Calculated properties

calcium scandium oxide (space group Fd-3m) was studied in SevenNet-l3i5+D3(BJ) (machine-learned potential), where its lowest optical phonon at the zone centre (negative if imaginary) equals 144.0 cm⁻¹.

Within r2SCAN, Ba2Ag2CoO2Se2 (space group I4/mmm) (remark: doubtful: it relaxed to a cell whose proportions differ from the given one's by over 8%) is found to have a calculated band gap of 0.00 eV. Measurements on it find a band gap of 1.49 eV (optical).

OsPSb (space group Pmn21) was studied in PBEsol, where its transverse speed of sound in a polycrystal equals 3.314 km/s and its elastic Debye temperature equals 418.6 K.

Within SOGGA, sphalerite zinc(II) selenide (uniaxial ε_[001] = +3%, ε_⊥ = 0) is found to have an energy relative to the unstrained cell of 5.087 meV/atom and a uniaxial stress, positive in tension of 2.614 GPa.

Within LDA, orthorhombic osmium diboride (under 6 GPa) is found to have a density of states within about 0.2 eV of the Fermi level of 0.206 states/eV per atom.

Within HSE06, CaInO2Cl (space group C2/m) is found to have a lowest optical phonon at the zone centre (negative if imaginary) of 84.73 cm⁻¹.

CaNaP (space group F-43m) was studied in PET-OMat-S+D3(BJ) (machine-learned potential), where its shear modulus (Hill average) equals 24.76 GPa, its Young's modulus (Hill average) equals 61.94 GPa, its elastic constant C11 equals 80.38 GPa, its elastic constant C12 equals 21.98 GPa, its elastic constant C44 equals 22.17 GPa and its Poisson's ratio (Hill average) equals 0.251.

TiZrCSe (space group R3m) was studied in PET-OMat-S (machine-learned potential), where its formation energy equals -1.13 eV/atom.

Within OFR2, Au2RuZr (space group P4/mmm) (remark: doubtful: it includes the strain energy of another functional's geometry) is found to have a formation energy of -0.41 eV/atom.

D022 Ni3V (uniaxial ε_[001] = +1.6%, ε_⊥ = 0) was studied in PBEsol (remark: without LO-TO splitting), where its highest zone-center phonon equals 275 cm-1.

Within HSE06, TiRhNiAl (space group F-43m) (remark: doubtful: it includes the strain energy of another functional's geometry) is found to have a formation energy of -0.89 eV/atom.

Within HLE17, Rb2TeBr4 (space group I4/mmm) (remark: doubtful) is found to have a hole mass (harmonic mean over directions) of 9.209 m_e.

Within optPBE-vdW, Pd2Ta (space group Immm) (+2.4% biaxial strain parallel to (001)) is found to have a mean Fermi velocity of 4.809 10⁵ m/s, an energy relative to the unstrained cell of 19.04 meV/atom and a mean in-plane stress, positive in tension of 7.769 GPa.

Within LDA, PbK2Se2O8 (space group R-3m) is found to have a highest zone-centre vibration of the computed cell of 868.5 cm⁻¹.

CdLi2GeBr6 (space group R3) was studied in PBEsol, where its electron effective mass equals 1.03 m_e.

Within r2SCAN, AlGa3BP5 (space group Imm2) is found to have a volume of 18.5 Å³/atom.